Computed values

Ba2Au3Ga [Pmm2] / MS0 / cell volume per atom 27.9 Å^3/atom
ScAgSSe [Cm] / HSE06 hybrid DFT / calculated smallest valence-to-conduction band gap at the same k-point 2.494 eV
Li2CdZnAs2 [R3m] / DFT (PBEsol) / elastic stiffness coefficient c33 114.6 GPa / elastic stiffness coefficient c44 34.57 GPa / Poisson's ratio (Voigt–Reuss–Hill average) 0.229 / longitudinal sound speed in the polycrystalline material 4.543 km/s / polycrystalline shear wave velocity 2.693 km/s / Debye temperature (elastic) 335.1 K
Zn7SeTe6 [R3m] / PET-OMAD-S (machine-learned potential) (remark: without LO-TO splitting) / maximum zone-center phonon frequency (no LO-TO splitting) 220 cm⁻¹
W2Se3Te [Imm2] / AM05 (remark: doubtful: it includes the strain energy of another functional's geometry) / heat of formation -0.44 eV per atom
BeMg2CdTe4 [Cm] / r2SCAN-L / cell volume per atom 30.8 Å^3/atom
SiO2 [Pnma] / DFT (PBEsol) / cell volume per atom 8.5 Å^3/atom; vs measured: SiO2 (P3221): volume = 12.58 Å³/atom (298 K, diffraction)
Rb4Li2BiSb [Amm2], +3% uniaxial strain along [001], other dimensions held / DFT (PBEsol) / E_strain 2.397 meV atom⁻¹ / uniaxial stress (tension positive) 0.634 GPa
V3Ru [Pm-3n] / r2SCAN meta-GGA / cell volume per atom 13.3 Å^3/atom
Pd5In [R32], on the lattice of Ag5In / r2SCAN+SOC / near-Fermi-level density of states (DOS, window half-width ≈ 0.2 eV) 0.894 states/eV per atom
Ru3Rh2Al5 [P2/m] / BEEF-vdW / cell volume per atom 13.6 Å^3/atom
CsRbPb2STe2 [Cm] / r2SCAN meta-GGA / shortest S nearest-neighbour distance 2.713 Å / longest S–neighbour distance in the first coordination sphere 2.718 Å
SrWF6 [P312] / DFT-LDA / heat of formation -3.04 eV per atom
Re3Ga [Fm-3m], lattice parameters set to Mn3Ga values / r2SCAN meta-GGA / mean nearest-neighbour distance 2.666 Å / average nearest-neighbor distance at the 8-coordinate Re site 2.666 Å
Na2PdF6 [P-3m1] / vdW-DF2 / heat of formation -2.22 eV per atom
CoPt3O6 [Cmmm] / r2SCANh (remark: not the ground state) / largest local magnetic moment (spin contribution) 2.720 Bohr magnetons